Computed values

Within DFT (LDA), 2H-PbI2 (-0.75% (0001) biaxial strain) is found to have an atomic volume of 38.8 Å3/atom. When unstrained PbI2 (P-3m1) is measured, the volume is 41.79 Å³/atom (diffraction).